First-principles data

When the (110) surface of TiVRhGa (F-43m) (6.5 Å film) is calculated with HSE06, the calculated E$_g$ is 0.00 eV.
When a (100)-oriented surface of lanthanum iron germanide (LaFeGe$_3$) (I4mm) (6.5 Å thin film) is calculated with AM05, the calculated E$_g$ is 0.00 eV.
When KLaSSe(11-20) surface (R3m) (4.3 Å thin film) is calculated with HSE06, the calculated E$_g$ is 3.67 eV.
When VSiSb(100) surface (P4/nmm) (7.0 Å thin film) is calculated with MVS, the calculated E$_g$ is 0.00 eV.
When a (11-20)-oriented surface of magnesium scandium gold silicide (MgScAu$_2$Si$_2$) (P-6m2) (8.4 Å thin film) is calculated with HSEsol+SOC, the calculated E$_g$ is 0.00 eV.
When Pb$_3$S$_2$Se(100) surface (P2$_1$/m) (14.6 Å thin film) is calculated with HSE06, the calculated E$_g$ is 1.22 eV.
When the (0001) surface of La2O3 (R-3c) (10.3 Å film) is calculated with HISS+SOC, the calculated E$_g$ is 3.31 eV. In the lab, bulk La2O3 (P-3m1) shows a band gap of 5.7 eV.
We ran PBEsol on MoNiCu2 (P4mm) and found that its calculated E$_g$ is 0.00 eV.
We ran EV93 on a (010)-oriented surface of Ru$_2$PtGa$_3$ intermetallic (Cmmm) (12.7 Å thin film) and found that its calculated E$_g$ is 0.00 eV.
When a (010)-oriented surface of PtAu$_4$Ag intermetallic (Cmc2$_1$) (14.8 Å thin film) is calculated with rMS-RPBEl, the calculated E$_g$ is 0.00 eV.
When a (010)-oriented surface of Ta$_4$Pd intermetallic (Fmmm) (9.0 Å thin film) is calculated with HSE06, the calculated E$_g$ is 0.00 eV.
When Cd$_2$Zn$_3$STe$_4$(11-20) surface (R3m) (6.5 Å thin film) is calculated with HISS, the calculated E$_g$ is 2.84 eV.
When a (100)-oriented surface of lithium zirconium oxide (Li$_2$ZrO$_3$) (Cmmm) (8.4 Å thin film) is calculated with r2SCAN, the calculated E$_g$ is 4.78 eV. As measured, bulk Li2ZrO3 (C2/c) has a smallest direct gap of 5.5 eV (powder, UV-vis diffuse reflectance).
When RuRhTe4 (P21/c) is calculated with HISS, the calculated E$_g$ is 0.00 eV.
When the (11-20) surface of Co3PdNi2 (P3m1) (5.1 Å film) is calculated with PBEsol, the calculated E$_g$ is 0.00 eV.
When Pd$_5$Sn$_2$ intermetallic (Ibam) is calculated with HSE06, the calculated E$_g$ is 0.00 eV.